DFT results

PBE gives β-CuBr (space group P63mc) an incompressibility of 43 GPa. When CuBr (F-43m) is measured, the bulk modulus is 36.6 GPa (powder, high-pressure neutron diffraction).

PBEsol gives 4H-zinc monosulfide (under biaxial strain of +1.6% in the (10-10) plane, other dimensions fixed) an electron effective mass of 0.16 m_0. When unstrained ZnS (hexagonal (C6v)) is measured, the electron mass is 0.28 m_e (single crystal).

revPBE gives TaTiSiGe (space group Pmmn) (-1.2% biaxial strain parallel to (100)) an average DOS within approximately ±0.2 eV of the Fermi level of 0.468 states/eV per atom.

vdW-DF2 gives YSb2 (yttrium antimonide) (space group P6/mmm) a calculated energy gap of 0.0 eV.

GFN1-xTB (tight binding) predicts that Co3NiSi8 (space group Pm-3m) (-1.5% biaxial strain in the (110) plane) has a volume per atom of 14 Å^3/atom.

MACE-MPA-0 (machine-learned potential) predicts that the Hf-Co-Cu compound HfCo2Cu (space group P3m1) has a modulus of rigidity (Hill average) of 22.78 GPa, an aggregate Young's modulus Y (VRH) of 64.06 GPa, an elastic stiffness constant C11 of 133.5 GPa, an elastic stiffness constant C12 of 109.2 GPa, an elastic stiffness constant C13 of 84.55 GPa and an elastic stiffness constant C33 of 206.8 GPa.

optB88-vdW gives WSeTe (space group P63mc) (-2.25% biaxial strain parallel to (0001)) an energy relative to the unstrained structure of 14.01 meV per atom and an average of the two in-plane principal stresses (tension taken as positive) of -4.361 GPa.

MACE-MPA-0 (machine-learned potential) predicts that the La-Mn-Li compound LaMn2Li3 (space group P6/mmm) (remark: not the ground state) has a lowest zone-centre optic mode frequency (negative when imaginary) of 82.67 1/cm.

HSE06@PBE gives Cs6OCl4 (space group R-3c) (-2% biaxial strain parallel to (0001)) a calculated minimum direct band gap of 3.416 eV.

HSE06@PBE predicts that W3MoO12 (space group Pmm2) (+2.25% biaxial strain in the (001) plane, other dimensions held) has a calculated minimum direct band gap of 1.911 eV.

WC gives Zr2NbN3 (zirconium niobium nitride) (space group Immm) an average DOS within approximately ±0.2 eV of the Fermi level of 0.358 states/eV per atom.

MACE-MPA-0 (machine-learned potential) gives the Re-Ru compound Re3Ru5 (space group Pmm2) a lowest zone-centre optic mode frequency (negative when imaginary) of 86.14 1/cm.

PBEsol predicts that CaPbNb2O6 (calcium lead niobium oxide) (space group P4/mmm) has a volume per atom of 13 Å^3/atom.

PBE gives a two-dimensional structure of tungsten(IV) sulfide (uniaxial strain ε_xx = +3%, x ∥ shortest lattice vector) a unit cell dimension a of 3.296 Å, a unit-cell parameter b of 5.700 Å, an average nearest-neighbor distance ⟨d_NN⟩ of 2.437 Å, a separation of the outermost nuclei along the surface normal of 3.457 Å, a d_min(W–first shell) of 2.413 Å and a longest W–X distance (X = first-shell neighbor) of 2.798 Å.

PBEsol gives MnFeTe2 (manganese iron telluride) (space group P-3m1) (+1% biaxial strain parallel to (0001)) a unit cell dimension a of 4.111 Å, a c of 5.173 Å, a crystal density of 8.028 g cm⁻³, an average nearest-neighbor distance ⟨d_NN⟩ of 2.616 Å, a d_min(Mn–first shell) of 2.586 Å and a longest Mn–X distance (X = first-shell neighbor) of 2.765 Å.

PBEsol gives Hf3Ni2Si3 (hafnium nickel silicide) (space group Cmcm) (+3.6% biaxial strain parallel to (100)) an average DOS within approximately ±0.4 eV of the Fermi level of 0.508 states/eV per atom, an energy relative to the unstrained structure of 33.20 meV per atom and an average of the two in-plane principal stresses (tension taken as positive) of 9.501 GPa.